{"formula": "B27 TiSi", "xc": "MACE-MPA-0 (machine-learned potential)", "average volume per atom [A^3/atom]": 14.7}
{"formula": "rhombohedral perovskite AlBiO3", "xc": "r2SCAN meta-GGA", "average volume per atom [A^3/atom]": 11.1}
{"formula": "monoclinic Mg4Ca2AsN3", "sg": "Cm", "xc": "GGA-PBE", "average volume per atom [A^3/atom]": 15.9}
{"formula": "trigonal Mg2CaSb2", "sg": "P-3m1", "xc": "PET-MAD-S 1.6 (machine-learned potential)", "average volume per atom [A^3/atom]": 28.4, "expt.": "volume 28.51 Å³/atom (diffraction)"}
{"formula": "hexagonal BiMg", "sg": "P-6m2", "xc": "GGA-PBEsol", "average volume per atom [A^3/atom]": 26.7}
{"formula": "IrPtSi2", "sg": "P21/m", "xc": "GGA-PBE", "average volume per atom [A^3/atom]": 14.9}
{"formula": "trigonal MoCoTa", "sg": "P3m1", "xc": "MACE-MPA-0 (machine-learned potential)", "average volume per atom [A^3/atom]": 14.8}
{"formula": "orthorhombic In2Ca3As4", "sg": "Pnnm", "xc": "PET-MAD-S 1.6 (machine-learned potential)", "average volume per atom [A^3/atom]": 25.9}
{"formula": "hexagonal CoTe", "sg": "P6_3/mmc", "xc": "GGA-PBEsol", "average volume per atom [A^3/atom]": 16.7}
{"formula": "rock salt MgS", "xc": "PBE+D3(BJ)", "average volume per atom [A^3/atom]": 17.5, "expt.": "volume 17.61 Å³/atom (diffraction)"}
{"formula": "tetragonal TiZrHfSiO8", "sg": "I-4m2", "xc": "GGA-PBE", "average volume per atom [A^3/atom]": 11.8}
{"formula": "Nb2WMo2", "sg": "C2/m", "xc": "PET-MAD-S 1.6 (machine-learned potential)", "average volume per atom [A^3/atom]": 16.7}